Compound	Space group	Case	expt.	Method	Remark	Result
LaIrP	I41md	-	-	PET-MAD-S 1.6 (machine-learned potential)	-	volume per atom 20.8 Å3/atom
Y3Lu3Ru4In2	I4/mmm	-	-	r2SCAN+SOC	-	formation enthalpy -0.52 eV/atom
Pd2In3	P-3m1, #164	under uniaxial strain of -1.2% in the [0001] direction	-	TM	-	volume per atom 19.6 Å3/atom
Pb3Mg3Se5Te	P3m1, #156	-	-	MACE-MPA-0 (machine-learned potential)	-	formation enthalpy -0.76 eV/atom
MgCN2	R-3m	+1% biaxial strain in the (11-20) plane	-	HSE06+BSE	-	exciton binding energy (lowest direct state) 1.572 eV; real part of the complex refractive index at 589 nm with excitonic effects 1.924
Ti4NiPd	P4/mmm, #123	-	-	GGA-PBEsol	-	near-Fermi-level density of states (DOS, window half-width ≈ 0.2 eV) 0.713 states/eV per atom; polycrystalline shear modulus in the Voigt-Reuss-Hill approximation 63.57 GPa; isotropic Young's modulus in the Voigt–Reuss–Hill (VRH) scheme 167.8 GPa; elastic tensor component C11 242.9 GPa; elastic tensor component C12 99.64 GPa; elastic tensor component C13 132.1 GPa
TiTaMo2	Fm-3m	-	-	GGA-PBEsol	-	near-Fermi-level density of states (DOS, window half-width ≈ 0.2 eV) 1.152 states/eV per atom; mean Fermi speed 5.076 10⁵ m/s; polycrystalline shear modulus in the Voigt-Reuss-Hill approximation 48.79 GPa; isotropic Young's modulus in the Voigt–Reuss–Hill (VRH) scheme 136.1 GPa; elastic tensor component C11 309.6 GPa; elastic tensor component C12 168.2 GPa
Zn2Pt5Cu	I4/mmm, #139	-	-	PET-OMAD-S (machine-learned potential)	-	compression modulus 210 GPa
CsRbGeCl4	I4mm, #107	-	-	TPSSh	-	volume per atom 33.4 Å3/atom
IrCu2Zn	I4/mmm, #139	-	-	RPA@r2SCAN	-	formation enthalpy -0.01 eV/atom
In3GaAs3Sb	Pm, #6	-	-	r2SCAN+SOC	-	volume per atom 28.6 Å3/atom
Mg2SiTe4	I-42m	-	-	AM05	doubtful	harmonic average of the effective mass of holes over crystal directions 0.671 m0
Cd4Zn2Se3STe2	C2, #5	-	-	SCAN+rVV10	doubtful: it includes the strain energy of another functional's geometry	formation enthalpy -0.60 eV/atom
Zr3CuAu2Ga3Sn3	P-1, #2	(010)-plane biaxial strain: -3%	-	GGA-PBEsol	-	near-Fermi-level density of states (DOS, window half-width ≈ 0.4 eV) 0.414 states/eV per atom; E_strain 19.44 meV per atom; half-trace of the in-plane stress tensor (compression negative) -5.847 GPa
Ti6Ni4InGa	I4/mmm	-	-	HSE06	-	volume per atom 14.7 Å3/atom
Ta2WCu	Fm-3m	-	-	GGA-PBEsol	-	volume per atom 15.8 Å3/atom
La6SbPSe4	C2/m	-	-	HSE06	-	formation enthalpy -2.04 eV/atom
zincblende AlP	-	(111)-plane biaxial strain: +3%	unstrained AlP (F-43m): static permittivity = 9.8 (compilation)	GGA-PBEsol	-	static dielectric constant κ 10.9
In3SbSe2	Fmmm, #69	-	-	HSE06	-	volume per atom 26.1 Å3/atom
LaYO4	P1	-	-	r²SCAN	-	harmonic average of the effective mass of holes over crystal directions 1.456 m0; highest phonon frequency at q = 0 for the cell used in the calculation 843.9 cm-1; ΔH_mix relative to LaO2 (Amm2) and YO2 (Amm2) 13.76 meV per atom
CrNi4	I4/m	-	-	LDA	-	near-Fermi-level density of states (DOS, window half-width ≈ 0.4 eV) 1.362 states/eV per atom
PbCdSnS3	P3m1, #156	(0001)-plane biaxial strain: -1.5%	-	HSE06	-	length of lattice vector a 4.011 Å; unit cell dimension c 10.08 Å; crystal density 6.322 g/cc; average nearest-neighbour interatomic distance 2.825 Å; minimum first-shell distance around S 2.738 Å; maximum distance from S to its first-shell neighbors 2.967 Å
L10 NbIr	-	-	-	HSE06	without LO-TO splitting	highest-frequency Γ mode without LO–TO splitting 211 cm-1
BeZn3S4	P-43m, #215	-	-	PET-OMat-S (machine-learned potential)	-	frequency of the lowest Γ-point optical mode (negative values denote imaginary frequencies) 93.48 cm-1
Sn2GeSSe5	P3m1, #156	-	-	PET-MAD-S 1.6+D3(BJ) (machine-learned potential)	without LO-TO splitting	highest-frequency Γ mode without LO–TO splitting 327 cm-1
NbCuNi6	Cmmm	-	-	HSE06	without LO-TO splitting	highest-frequency Γ mode without LO–TO splitting 268 cm-1
CuAu2InSb2	P-4m2, #115	-	-	TPSS	doubtful: it includes the strain energy of another functional's geometry	formation enthalpy 0.07 eV/atom
Zn3InAlSe3S3	P1	-	-	r2SCAN+D4	-	relative permittivity εr (electronic contribution, averaged over directions) 5.670; orientationally averaged refractive index in the long-wavelength limit 2.381
Sr2RuGaN	P4/mmm, #123	-	-	GGA-PBEsol	-	formation enthalpy -0.40 eV/atom
In3GaTe2SeS	Cm, #8	-	-	r2SCAN+D3(BJ)	-	volume per atom 31.4 Å3/atom
LaMnPb	P4/nmm, #129	-	-	TM	not the ground state	volume per atom 26.3 Å3/atom
Li2ZnThTe4	P2/m, #10	-	-	PET-OMat-S (machine-learned potential)	-	frequency of the lowest Γ-point optical mode (negative values denote imaginary frequencies) -75.19 cm-1